Computed values

SiO₂ in P1 ((001)-plane biaxial strain: -1%) was studied in GGA-PBEsol, where its calculated lowest direct bandgap equals 5.721 eV. Experiment gives unstrained SiO2 (P42/mnm) an optical gap of 8.75 eV (single crystal, 290 K, optical absorption threshold).
AsGaAl2N4 in Pm was studied in HSEsol, where its calculated lowest direct bandgap equals 1.953 eV.
Within DFT-LDA, W2SSeTe2 in P3m1 (at 1 GPa) is found to have a calculated lowest direct bandgap of 1.256 eV.
Zr₂PtNiSn₂ in R3m (uniaxial strain ε = -3% along [11̄00]) was studied in GW (G0W0@PBE), where its calculated lowest direct bandgap equals 1.219 eV.
In₅PAs₂Sb₂ in Cm ((010)-plane biaxial strain: -3.6%, cell clamped out of plane) was studied in r2SCAN meta-GGA, where its calculated lowest direct bandgap equals 0.494 eV.
Within PBEsol0, InAs ((001)-plane biaxial strain: -2%) is found to have a calculated lowest direct bandgap of 0.332 eV. Experimentally, unstrained InAs (zinc blende, F-43m) has a band gap of 0.36 eV.
Within WC, B1 NaH ((001)-plane biaxial strain: -0.75%) is found to have a calculated lowest direct bandgap of 4.590 eV.
Within PBEsol0, ScGe₂SbTe₅ in P3m1 ((0001)-plane biaxial strain: +1%, cell clamped out of plane) is found to have a calculated lowest direct bandgap of 1.314 eV.
Within HSE06@PBE, Pb2HfZrO6 in P4/mmm (at 4 GPa) is found to have a calculated lowest direct bandgap of 3.509 eV.
Mg₂CdZnO₄ in Pm was studied in PBEsol+D3, where its calculated lowest direct bandgap equals 1.185 eV.
Within HSE06@PBE, NaCO₂ in P2₁/c (uniaxial strain ε = +1% along [010]) is found to have a calculated lowest direct bandgap of 5.201 eV.
Within HSE06@PBE, RbCaBr₂I in Pmma (uniaxial strain ε = -2.4% along [001]) is found to have a calculated lowest direct bandgap of 4.510 eV.
La₂YAl₃O₉ in Cmmm ((001)-plane biaxial strain: +2.4%) was studied in HSE06@PBE, where its calculated lowest direct bandgap equals 4.942 eV.
Within HSE06@PBE, Cd4Zn2S3Se3 in P3m1 is found to have a calculated lowest direct bandgap of 1.625 eV.
Ge2SnSiO8 in Immm (-2.4% biaxial strain in the (010) plane, other dimensions held) was studied in PBE0@PBE, where its calculated lowest direct bandgap equals 5.238 eV.
Within r2SCAN meta-GGA, a sheet of SnPtS4 is found to have a calculated lowest direct bandgap of 1.988 eV.